First-principles data

InGaAs2 in Pmn21, (100) surface, 4.2 Å film | DFT-PBEsol | E_vac − E_CBM: 3.7 eV
hafnium titanate in P21212, (010) facet, 5.1 Å thin film | DFT-HSE06 | E_vac − E_CBM: 3.2 eV
chalcopyrite AgGaSe2 in I-42d, (110) surface, 6.3 Å film | DFT-PBEsol | E_vac − E_CBM: 4.4 eV
GeHfO3, sheet | PBEsol+SOC | E_vac − E_CBM: 3.0 eV
Hg2 S1 Se2 Te1 Zn2 in R3m, (11-20) facet, 10.7 Å thin film | DFT (LDA) | E_vac − E_CBM: 4.8 eV
Ag4 O4 W1 in I4/mmm, (001) facet, 4.8 Å thin film | DFT-r2SCAN | E_vac − E_CBM: 3.7 eV
As2 Ca1 Ga2 in R-3m, (11-20) facet, 8.1 Å thin film | DFT-HSE06 | E_vac − E_CBM: 3.2 eV
Ta2O5 in Cmmm, (010) surface, 13.1 Å film | HSE06@PBE | E_vac − E_CBM: 4.0 eV; vs measured: Ta2O5 (phase not stated): electron affinity 3.2 eV
rock-salt potassium chloride in Fm-3m, (110) facet, 20.3 Å thin film | DFT-PBE | E_vac − E_CBM: 1.4 eV; vs measured: KCl (Fm-3m): electron affinity 0.38 eV (single crystal, additively coloured crystal with K colloids, 300-450 C, assuming metal work function 2.2 eV, electronic conductivity temperature dependence)
chalcopyrite copper gallium telluride, (110) facet, 4.2 Å thin film | WC | E_vac − E_CBM: 3.6 eV
Al2 Ga1 In1 N4 in Cm, (010) facet, 8.1 Å thin film | PBE0@PBE | E_vac − E_CBM: 3.5 eV
chalcopyrite copper gallium diselenide, (110) facet, 7.9 Å thin film | DFT-r2SCAN | E_vac − E_CBM: 3.9 eV; vs measured: CuGaSe2 (I-42d): electron affinity 4 eV
Zn4SSe2Te in P3m1, (11-20) surface, 10.0 Å film | HSE06@PBE | E_vac − E_CBM: 3.3 eV
InSb, (110) film, about 9 Å thick, with As for the outermost Sb | HSE06@PBE | E_vac − E_CBM: 3.9 eV
Mo1 S6 W2 in Cm, freestanding sheet, layer count 2 | HSE06@PBE (remark: doubtful) | E_vac − E_CBM: 3.8 eV
Pd2 Pt2 S1 Se4 Te3, freestanding sheet | PBE0@PBE (remark: doubtful) | E_vac − E_CBM: 3.4 eV
In3PAs2 in I-4m2, (100) surface, 6.4 Å film | DFT-r2SCAN | E_vac − E_CBM: 4.4 eV
As1 Ga4 P2 Sb1 in Cm, (010) facet, 10.0 Å thin film | HSE06@PBE | E_vac − E_CBM: 4.0 eV
C2 Nb1 Sc1 in R-3m, (10-10) facet, 3.7 Å thin film | AM05 | E_vac − E_CBM: 3.2 eV
Cu2InGaO4 in P-3m1, (10-10) surface, 10.9 Å film | DFT-PBEsol | E_vac − E_CBM: 4.7 eV
low cristobalite (silica), (001) facet, 7.0 Å thin film | PBE+D3 | E_vac − E_CBM: 3.9 eV; vs measured: SiO2 (amorphous): electron affinity 0.9 eV (300 K, approximate)
magnesium oxide in Fm-3m, (110) facet, 10.5 Å thin film | PBE0@PBE | E_vac − E_CBM: 2.0 eV; vs measured: MgO (Fm-3m): electron affinity 1.2 eV
matlockite-type SrFBr in P4/nmm, (100) surface, 4.2 Å film | rVV10 | E_vac − E_CBM: 2.6 eV
theta-alumina, (001) facet, 10.9 Å thin film | AM05 | E_vac − E_CBM: 3.8 eV; vs measured: Al2O3 (phase not stated): electron affinity 1.92 eV
rutile hafnium oxide, (001) facet, 11.2 Å thin film | HSE06@PBE | E_vac − E_CBM: 1.6 eV; vs measured: HfO2 (phase not stated): electron affinity 2.7 eV
rock-salt zinc oxide, (001) facet, 8.5 Å thin film | PBE0@PBE | E_vac − E_CBM: 3.6 eV; vs measured: ZnO (P63mc): electron affinity 4.42 eV (photoemission ionisation energy minus band gap)
wurtzite magnesium telluride, (10-10) facet, 4.0 Å thin film | WC | E_vac − E_CBM: 3.0 eV
As1 O4 Sb1, freestanding sheet | HSE06@PBE | E_vac − E_CBM: 2.4 eV
MgZn2S2Se in P3m1, (11-20) surface, 5.9 Å film | DFT-PBEsol | E_vac − E_CBM: 3.4 eV
Mo2 S3 Se1 in Cm, freestanding sheet, 1-layer-thick film | PBE+D3(BJ) (remark: doubtful) | E_vac − E_CBM: 4.3 eV
wurtzite aluminum phosphide in P63mc, (10-10) facet, 16.7 Å thin film | DFT-r2SCAN | E_vac − E_CBM: 3.8 eV
Sc2GaAlN4 in P3m1, (11-20) surface, 6.6 Å film | DFT-PBE | E_vac − E_CBM: 2.0 eV